Cs2PtXe2 [I-42d] by r²SCAN+rVV10 → calculated band gap 1.50 eV
HgAl2S4 [I-4] by HSEsol → calculated band gap 3.22 eV
SrIF [P4/nmm] by r2SCAN meta-GGA → calculated band gap 5.13 eV
As1 Lu2 S2 Tl1 [P3̄m1] by HSE06 hybrid DFT → calculated band gap 1.28 eV
CdTiI₆ (cadmium titanium iodide) [R3] by HSE06 hybrid DFT → calculated band gap 1.72 eV
TlCdVO₄ (thallium cadmium vanadium oxide) [P1] by r2SCAN meta-GGA → calculated band gap 3.26 eV
RbZn₄As₃ (rubidium zinc arsenide) [P4/mmm] by r²SCAN+rVV10 → calculated band gap 0.31 eV; vs measured: band gap 0.58 eV (polycrystal, Arrhenius fit of intrinsic resistivity above 595 K)
Br1 In1 P1 [P3̄m1] by r²SCAN+rVV10 → calculated band gap 0.59 eV
LiGe [P4/mmm] by r2SCAN meta-GGA → calculated band gap 0.00 eV
Br2 H1 Sc1 [P6₃/mmc] by HSE06 hybrid DFT → calculated band gap 3.53 eV
B1 Be1 Cu2 S4 [I4̄] by DFT (PBE) → calculated band gap 0.00 eV
ordered Li₂Ba₀.₅Sr₀.₅Te₂ [P3̄m1] by HSEsol → calculated band gap 2.67 eV